With PBE, we obtain for KScHf2O6 in Amm2 a theoretical band gap of 3.4 eV. Experimentally, unstrained CuAlO2 (rhombohedral delafossite, R-3m) has a highest zone-centre phonon of 767.2 cm⁻¹ (Raman spectroscopy). With r²SCAN, we obtain for 2H delafossite CuAlO$_{2}$ (biaxial ε$_{∥}$ = +1.2%, (0001) plane) (remark: without LO-TO splitting) a top zone-centre optical mode of 848 cm-1. Calculations on monoclinic HfTaC$_{2}$ in Cm (biaxial ε$_{∥}$ = -1%, (001) plane) with r²SCAN yield an electronic density of states near the Fermi level (within about 0.4 eV) of 0.238 states/eV per atom, an energy difference ΔE with respect to the unstrained lattice of 5.225 meV/atom and a mean biaxial stress (tension positive) of -7.142 GPa. When ScAlO3 (Pnma) is measured, a = 5.232, b = 7.204, c = 4.937 Å (diffraction, on the paper's own axes). When unstrained ScAlO3 (perovskite, Pnma) is measured, the density is 4.28 g/cm³. Calculations on ScAlO3 perovskite in Pnma (+1.5% uniaxial strain along [001]) with PBEsol yield an a-axis length of 5.210 Å, a b of 7.175 Å, a c-axis length of 4.999 Å, a ρ of 4.263 g/cm3, an average distance from each atom to its closest neighbor of 1.934 Å and a minimum first-shell distance around Al of 1.896 Å. Calculations on In2CO in P-6m2 with PBE yield an E$_{form}$ of -0.1 eV/atom. Calculations on delta-WN in P-6m2 with PBEsol yield a polycrystalline longitudinal sound velocity of 6.312 km s⁻¹, a polycrystalline shear wave velocity of 3.335 km s⁻¹ and an elastic Debye temperature θ$_{D}$ of 513.4 K. Calculations on Pb2HfTiO6 in I4mm with PBEsol yield a lowest zone-centre optic mode frequency (negative when imaginary) of -36.38 cm-1, a mean high-frequency relative permittivity of 6.908, a long-wavelength index of refraction (isotropic average) of 2.628 and a birefringence (n$_{e}$ − n$_{o}$) of -0.053. With rSCAN, we obtain for hexagonal CoS in P6$_{3}$/mmc (pressurized to 2 GPa) (remark: doubtful) an average v$_{F}$ of 3.201 10⁵ m/s. Calculations on Ba2TiSnO6 in P4/mmm with WC yield a theoretical smallest valence-to-conduction band gap at the same k-point of 2.096 eV. With r²SCAN, we obtain for monoclinic Ni$_{3}$Ag$_{2}$CuSn$_{2}$ in Pm an electronic density of states near the Fermi level (within about 0.2 eV) of 0.466 states/eV per atom. With PBEsol, we obtain for monoclinic Ga$_{3}$AlO$_{6}$ in Cm (biaxial ε$_{∥}$ = -1.5%, (001) plane) a mean atomic volume of 10 Å^3/atom. With revPBE, we obtain for FePtNi2 in Pmma a theoretical band gap of 0.0 eV. With AM05, we obtain for PbSiCSn in P3m1 (on the lattice of GeSiCSn) an electronic density of states near the Fermi level (within about 0.2 eV) of 0.329 states/eV per atom. Experimentally, Sc (P63/mmc) has a shear modulus of 29.1 GPa (CRC handbook value). Experimentally, Sc (α, P63/mmc) has a Young's modulus of 74.4 GPa (300 K). With PBEsol, we obtain for fcc Sc an electronic density of states near the Fermi level (within about 0.2 eV) of 1.836 states/eV per atom, an average v$_{F}$ of 2.743 10⁵ m/s, a G$_{H}$ of 25.05 GPa, a Young's modulus (Voigt–Reuss–Hill average) of 65.10 GPa, an elastic tensor component C$_{11}$ of 74.11 GPa and an elastic tensor component C$_{12}$ of 44.00 GPa. With LDA, we obtain for trigonal Sc$_{2}$Ge$_{2}$Te$_{5}$ in P$\bar{3}$m1 (remark: doubtful: it includes the strain energy of another functional's geometry) an E$_{form}$ of -0.7 eV/atom. With r2SCAN+rVV10, we obtain for tetragonal RbSr$_{3}$AsSe$_{2}$ in P4/mmm an electronic density of states near the Fermi level (within about 0.2 eV) of 0.208 states/eV per atom. In the lab, Co (Fm-3m) shows a saturation moment per atom of 1.8 μB (fcc). With PBE, we obtain for β-Co a magnetization M of 1.6 Bohr magnetons per atom. Calculations on monoclinic CrMnV$_{2}$O$_{7}$ in C2 with PBEsol yield an E$_{form}$ of -2.1 eV/atom. Calculations on Mn5Se8 in C2/m with TPSS yield a theoretical band gap of 0.0 eV. Calculations on cubic KCuCl$_{3}$ in Pm$\bar{3}$m with PBE yield an electronic density of states near the Fermi level (within about 0.2 eV) of 0.320 states/eV per atom. Calculations on MnFePtNi9 in P3m1 with PBEsol yield an a-axis length of 5.004 Å, a c-axis length of 6.130 Å, a ρ of 10.42 g/cm3 and an average distance from each atom to its closest neighbor of 2.464 Å. With PET-OMat-S (machine-learned potential), we obtain for rhombohedral ScRuFe$_{2}$O$_{6}$ in R3 a bulk elastic modulus of 187 GPa. With PBE, we obtain for trigonal Sr$_{3}$Zr$_{2}$NbO$_{9}$ in P$\bar{3}$m1 (ε_[11$\bar{2}$0] = +0.75%, uniaxial) a mean atomic volume of 14 Å^3/atom. With PBE+D4, we obtain for ordered In0.2Ga0.2Al0.6P in #44 (+1.2% biaxial strain in the (010) plane) a mean atomic volume of 22 Å^3/atom.